[DFT-PBE] rhodochrosite (manganese(II) carbonate), no spin: mean atomic volume = 8.6 Å³/atom; vs experiment: MnCO3 (R-3c): volume 10.28 Å³/atom (diffraction)
[HSE06@PBE] tetragonal Zr2GeSiO8 (I-4): calculated E_g (direct) = 6.202 eV
[DFT-PBE] rhombohedral ZrTi2Cr2N5 (R3m): a = 3.061 Å, c lattice constant = 36.14 Å, density = 6.135 g cm⁻³, mean nearest-neighbour distance = 2.119 Å, minimum first-shell coordination distance d_min of Cr = 2.085 Å, first-shell Cr bond distance (max.) = 2.104 Å
[PBE+D3(BJ)] hexagonal SnMoS4 (P-6m2), +1.5% biaxial strain in the (0001) plane: mean atomic volume = 19.9 Å³/atom
[DFT (LDA)] monoclinic SnGe4Se5 (Cm), -1% biaxial strain in the (001) plane: mean atomic volume = 22.3 Å³/atom
[PET-MAD-S 1.6 (machine-learned potential)] Cu6Hg3As4S12 (R3), +0.5% uniaxial strain along [0001]: mean atomic volume = 20.5 Å³/atom; vs experiment: unstrained Cu6Hg3As4S12 (R3): volume 20.31 Å³/atom (diffraction)
[revPBE] orthorhombic CaSrZr2O6 (Amm2): calculated E_g (direct) = 3.976 eV
[DFT (LDA)] tetragonal KLi2BN2 (I4/mmm): formation enthalpy = -0.95 eV/atom
[DFT-PBEsol] ScTaSbP (P-6m2), +2.4% uniaxial strain along [0001]: a = 3.689 Å, c lattice constant = 26.69 Å, density = 7.997 g cm⁻³, mean nearest-neighbour distance = 2.610 Å, minimum first-shell coordination distance d_min of Sc = 2.581 Å, first-shell Sc bond distance (max.) = 2.583 Å
[SCAN] BAs (boron arsenide), isolated sheet: E_vac − E_VBM = 5.08 eV
[DFT-r2SCAN] Sn2Si4CGe5 (P3m1): formation enthalpy = 0.30 eV/atom
[DFT-PBE] hexagonal NdPt5 (P6/mmm), +1% uniaxial strain along [0001]: mean atomic volume = 18.8 Å³/atom; vs experiment: unstrained NdPt5 (P6/mmm): volume 18.12 Å³/atom (diffraction)
[PET-OMat-S (machine-learned potential)] hexagonal NbRuN2Br2 (P-6m2) (remark: doubtful: it relaxed to a cell whose proportions differ from the given one's by over 8%): formation enthalpy = 0.07 eV/atom
[PBE0] 1T-hafnium diselenide (P-3m1): calculated E_g (direct) = 2.809 eV; vs experiment: smallest direct gap 2.02 eV (1T, reflectivity)
[DFT-r2SCAN] InGaTe2 (P4/mmm): compression modulus = 49 GPa
[DFT-PBEsol] rhombohedral Y2CoAgBi2 (R3m), +2% biaxial strain in the (0001) plane: out-of-plane strain normal to (0001) = -1.526 %
[DFT-PBE] cubic zinc(II) sulfide, +1% biaxial strain in the (001) plane, other dimensions held (remark: without LO-TO splitting): maximum zone-center phonon frequency (no LO-TO splitting) = 260 cm-1; vs experiment: unstrained ZnS (F-43m): highest zone-centre phonon 277 cm⁻¹ (Raman scattering at room temperature)
[DFT-r2SCAN] cubic ThFe2 (Fd-3m), spins alternating (001) planes: calculated electronic band gap = 0.00 eV
[DFT-PBEsol] zinc blende gallium antimonide (F-43m): compression modulus = 51 GPa; vs experiment: bulk modulus 56.1 GPa (4-coordinated)
[MACE-MPA-0 (machine-learned potential)] BP (P-6m2): mean atomic volume = 10.8 Å³/atom; vs experiment: BP (F-43m): volume 11.77 Å³/atom (diffraction)
[DFT-PBE] In3Ga5Sb8 (P3m1): formation enthalpy = -0.11 eV/atom
[DFT-PBE] GaTe (gallium(II) telluride), isolated sheet: EA = 3.88 eV
[GFN1-xTB (tight binding)] orthorhombic NbW6 (Fmmm), -1% uniaxial strain along [001]: mean atomic volume = 16.9 Å³/atom
[DFT-HSE06] diamond cubic silicon: calculated E_g (direct) = 3.317 eV; vs experiment: smallest direct gap 3.4 eV (diamond, approximate)